DFT results

[PBE+D3(BJ)] HfCl4 (P2/c), uniaxially strained by -1% along [100]: volume = 27.2 Å³/atom; vs experimental value: unstrained HfCl4 (P2/c): volume = 27.35 Å³/atom (diffraction)
[DFT-PBEsol] Cs2SnCdCl6 (P4/mmm): volume = 30.9 Å³/atom
[DFT-PBE] Li2O (Fm-3m), -1.6% biaxial strain in the (111) plane: volume = 8.1 Å³/atom; vs experimental value: unstrained Li2O (Fm-3m): volume = 8.26 Å³/atom (diffraction)
[DFT (LDA)] SbTaP2I2 (P-6m2): volume = 25.9 Å³/atom
[DFT-PBE] Mg4ZnO5 (I4/m): volume = 9.7 Å³/atom
[SevenNet-0 (machine-learned potential)] Si3Ge2Sn (P3m1): volume = 23.5 Å³/atom
[MACE-MPA-0 (machine-learned potential)] CdMgSSe (P3m1), (11-20)-plane biaxial strain: +1%: volume = 27.0 Å³/atom
[spline MEAM (force field)] face-centered cubic Ti, uniaxially strained by -0.8% along [110]: volume = 17.8 Å³/atom; vs experimental value: unstrained Ti (P63/mmc): volume = 17.64 Å³/atom (diffraction)
[PET-OMAD-S (machine-learned potential)] ZrTiSi2 (Pmmn): volume = 16.2 Å³/atom
[DFT-PBE] Mg4SSeTe2 (Pm), at 1.5 GPa: volume = 28.2 Å³/atom
[PET-MAD-S 1.6 (machine-learned potential)] PtRh2Ni3Al6 (Pmm2): volume = 12.8 Å³/atom
[DFT-PBE] vacancy-ordered double perovskite Cs2SnCl6 (Fm-3m), (001)-plane biaxial strain: -1%: volume = 34.7 Å³/atom; vs experimental value: unstrained Cs2SnCl6 (Fm-3m): volume = 30.77 Å³/atom (diffraction)
[MACE-MPA-0 (machine-learned potential)] M-type LuTaO4 (C2/c): volume = 12.0 Å³/atom; vs experimental value: LuTaO4 (P2/c): volume = 11.92 Å³/atom (diffraction)
[DFT-PBE] Sc3In2N5 (I4/mmm): volume = 12.1 Å³/atom
[revTPSS] PbCdSeTe (R3m), uniaxially strained by -0.8% along [0001]: volume = 28.1 Å³/atom
[PET-OMAD-S (machine-learned potential)] Hf3ZrMo8 (R3m), (0001)-plane biaxial strain: -0.8%: volume = 17.5 Å³/atom
[DFT-PBEsol] L12 TaCo3 (Pm-3m): volume = 11.5 Å³/atom; vs experimental value: volume = 12.36 Å³/atom (diffraction)
[DFT (r2SCAN)] Cr2Tl (I4/mmm), (001)-plane biaxial strain: -1.5%: volume = 14.8 Å³/atom
[r2SCAN+rVV10] HgTe (F-43m): volume = 35.0 Å³/atom; vs experimental value: volume = 33.70 Å³/atom (diffraction)
[PET-MAD-S 1.6 (machine-learned potential)] spinel LiTi2O4 (Fd-3m): volume = 10.5 Å³/atom; vs experimental value: volume = 10.55 Å³/atom (diffraction)
[CHGNet 0.3.0 (machine-learned potential)] cinnabar-type CdTe, (10-10)-plane biaxial strain: -1.5%: volume = 32.3 Å³/atom; vs experimental value: unstrained CdTe (F-43m): volume = 34.01 Å³/atom (diffraction)
[MACE-MPA-0 (machine-learned potential)] Pb2SnSe3 (P-3m1), at a pressure of 1 GPa: volume = 28.7 Å³/atom
[DFT (r2SCAN)] Ti2CoNiSi2 (P21/m): volume = 12.9 Å³/atom
[DFT-PBEsol] InGa3Al2N6 (Cm), (010)-plane biaxial strain: +1.5%: volume = 11.9 Å³/atom